We ran DFT-PBEsol on ordered Hf$_{0.5}$Zr$_{0.25}$Ti$_{0.25}$O$_{2}$ (No. 111) (+0.75% axial strain in the [100] direction) and found that its strain energy is 0.535 meV/atom and its stress along the uniaxial loading direction (positive for tension) is 2.370 GPa.
When ordered In$_{0.4}$Ga$_{0.6}$P$_{0.8}$As$_{0.2}$ (No. 44) (+1.6% biaxial strain in (010), no Poisson relaxation) is calculated with DFT-PBE, the harmonic mean of the directional hole effective masses is 0.087 m_0, the strain energy is 5.608 meV/atom and the avg. in-plane stress (+ = tension) is 2.404 GPa.
When NiTaNbMo3 (Cmm2) is calculated with DFT (LDA), the E$_{f}$ is -0.02 eV/atom.
When alpha-cobalt metal (No. 194) (biaxial ε$_{∥}$ = +3.6%, (0001) plane) is calculated with EAM (force field) (remark: without LO-TO splitting), the ω$_{max}$(Γ) is 365 1/cm.
We ran SevenNet-l3i5 (machine-learned potential) on C54-titanium disilicide (at 4.5 gigapascals) and found that its volume is 13.8 Å^3/atom. When TiSi2 (Fddd) at ambient pressure is measured, the volume is 14.14 Å³/atom (diffraction).
When SbNbO4 (Cmmm) is calculated with DFT-PBE (remark: doubtful: it includes the strain energy of another functional's geometry), the E$_{f}$ is -1.93 eV/atom.
We ran EAM (force field) on intermetallic FeCoNi$_{2}$ (No. 51) and found that its minimum optical phonon frequency ω$_{min}$ at the Γ point (imaginary modes negative) is 116.2 1/cm.
We ran DFT-PBE on MgBi$_{2}$SnO$_{6}$ (magnesium bismuth tin oxide) (No. 8) (at 5 gigapascals) and found that its longest Bi bond length in the first coordination shell is 2.549 Å and its volume change is -5.787 %.
We ran DFT (LDA) on a freestanding sheet of niobium(IV) selenide and found that its near-Fermi-level density of states (DOS, window half-width ≈ 0.2 eV) is 0.698 states/eV per atom.
When 4H-zinc(II) sulfide (No. 186) (+3.6% biaxial strain in (0001), no Poisson relaxation) is calculated with HSE06@PBE, the calculated energy band gap is 2.77 eV. In the lab, unstrained ZnS (4H, P63mc) shows a band gap of 3.85 eV.
We ran DFT-PBEsol on Ba2SiGeF12 (C2/m) and found that its harmonic mean of the directional hole effective masses is 3.457 m_0.
We ran DFT (LDA) on intermetallic RuPt (No. 187) (biaxial ε$_{∥}$ = -1.5%, (11$\bar{2}$0) plane) and found that its near-Fermi-level density of states (DOS, window half-width ≈ 0.2 eV) is 1.327 states/eV per atom and its average electron speed at the Fermi level is 3.641 10⁵ m/s.
When ordered HgS$_{0.25}$Se$_{0.5}$Te$_{0.25}$ (No. 156) is calculated with DFT-PBEsol, the arithmetic mean of the Voigt and Reuss shear moduli is 13.39 GPa, the Young's modulus E in the Hill approximation is 36.84 GPa, the elastic stiffness constant C$_{11}$ is 67.53 GPa, the elastic stiffness constant C$_{12}$ is 43.34 GPa, the elastic stiffness constant C$_{13}$ is 35.14 GPa and the elastic stiffness constant C$_{33}$ is 81.66 GPa.
When intermetallic Fe$_{2}$Co$_{3}$PtNi$_{6}$ (No. 6) (biaxial ε$_{∥}$ = -2%, (010) plane) is calculated with optB88-vdW, the near-Fermi-level density of states (DOS, window half-width ≈ 0.4 eV) is 1.069 states/eV per atom, the spin polarisation in the vicinity of the Fermi level is -47.91 % and the highest spin magnetic moment among all atomic sites is 2.754 μB.
We ran DFT-PBEsol on Hf$_{3}$Nb$_{5}$N$_{8}$ (hafnium niobium nitride) (No. 42) (biaxial ε$_{∥}$ = -1.5%, (001) plane) and found that its strain energy is 10.31 meV/atom and its avg. in-plane stress (+ = tension) is -10.22 GPa.
When Sr2TiN2F2 (I4/mmm) (at 10 GPa) is calculated with DFT-PBEsol, the a is 3.941 Å, the c lattice constant is 12.15 Å, the crystal density is 5.087 g/cc and the mean nearest-neighbour distance is 2.135 Å.
When SnNbTe$_{4}$ (tin niobium telluride) (No. 187) is calculated with optB88-vdW, the calculated energy band gap is 0.00 eV.
We ran DFT-PBE on Co$_{3}$NiGe$_{4}$ (cobalt nickel germanide) (No. 146) and found that its crystal density is 8.657 g/cc, its mean nearest-neighbour distance is 2.393 Å, its a is 6.577 Å, its c lattice constant is 8.080 Å and its average of the 13 shortest interatomic distances from the Ge site is 2.678 Å.
When intermetallic PdNi (No. 166) (-1.5% axial strain in the [11$\bar{2}$0] direction) is calculated with DFT-PBE, the mean transverse normal strain is 0.472 %.
We ran AM05 on ordered Sn$_{0.5}$Ge$_{0.25}$Si$_{0.25}$O$_{2}$ (No. 35) (biaxial ε$_{∥}$ = +1%, (001) plane) and found that its effective mass of electrons is 0.20 m_0.
When MnSrCO$_{2}$ (No. 47) (-1% axial strain in the [100] direction) is calculated with PET-OMat-S (machine-learned potential), the volume is 12.5 Å^3/atom.
We ran DFT-PBEsol on YH3 (Fm-3m) (-1.2% biaxial strain in the (001) plane) and found that its crystal density is 4.606 g/cc, its mean nearest-neighbour distance is 2.209 Å, its shortest center-to-vertex distance in the H coordination polyhedron is 2.209 Å, its longest H bond length in the first coordination shell is 2.209 Å and its strain perpendicular to the (001) plane is 2.322 %. As measured, unstrained YH3 (hexagonal, P-3c1) has a density of 3.946 g/cm³.
When luzonite-type Al$_{0.25}$Ga$_{0.75}$As is calculated with RPBE, the volume is 24.4 Å^3/atom.
We ran vdW-DF-C09 on HfNbTiN$_{3}$ (hafnium niobium titanium nitride) (No. 44) and found that its calculated energy band gap is 0.00 eV.